Computed values

## tetragonal lead(II) oxide
optB88-vdW results
energy difference ΔE with respect to the Pbcm phase: 7.39 meV atom⁻¹

## PbSiGe2 (P3m1), +1.2% shear strain between [11-20] and [1-100]
r²SCAN+rVV10 results
remark: doubtful: it includes the strain energy of another functional's geometry
ΔE vs. the undeformed cell: 0.410 meV atom⁻¹

## Y2HfGeO7 (Cm), at 7.5 GPa
r²SCANh results
calculated minimum direct energy gap: 3.991 eV

## W₃ZrSe₄Te₄ (P3m1, #156)
rev-vdW-DF2 results
formation energy per atom: -0.42 eV atom⁻¹

## SiGe (Pmma, #51), (001)-plane biaxial strain: +1%
GFN1-xTB (tight binding) results
remark: without LO-TO splitting
highest phonon wavenumber at q = 0 (without LO–TO splitting): 425 cm⁻¹
observed: Si0.5Ge0.5 (diamond-type random alloy, Fd-3m): highest zone-centre phonon = 490 cm⁻¹ (film, 300 K, Raman scattering)

## lanthanum yttrium aluminum oxide (LaY₅Al₂O₁₂) (Cm, #8)
GGA-PBEsol results
cell volume per atom: 13.2 Å3/atom

## zinc manganese sulfide (ZnMnS₂) (R3m, #160), using the CdMnS₂ cell parameters
LDA results
total magnetic moment per atom: 1.25 μ_B/atom

## GeSiO₄ (P2₁/c, #14), [010] axis strained by +1%, remaining dimensions unchanged
HSE06@PBE results
calculated minimum direct energy gap: 4.844 eV

## ZrVSiGe (Pmm2, #25), using the ZrTiSiGe cell parameters
GGA-PBEsol results
density of states N(E) averaged over approximately EF ± 0.2 eV: 0.617 states/eV per atom

## CuSbCl₄ (C2/m, #12)
LDA results
me*: 0.64 m₀

## Hg₆SSe₅ (P3m1, #156)
LDA (VWN) results
calculated energy band gap: 0.00 eV

## MgAl₃ intermetallic (Cmmm, #65), (001)-plane biaxial strain: +1.5%
MEAM (force field) results
remark: without LO-TO splitting
highest phonon wavenumber at q = 0 (without LO–TO splitting): 320 cm⁻¹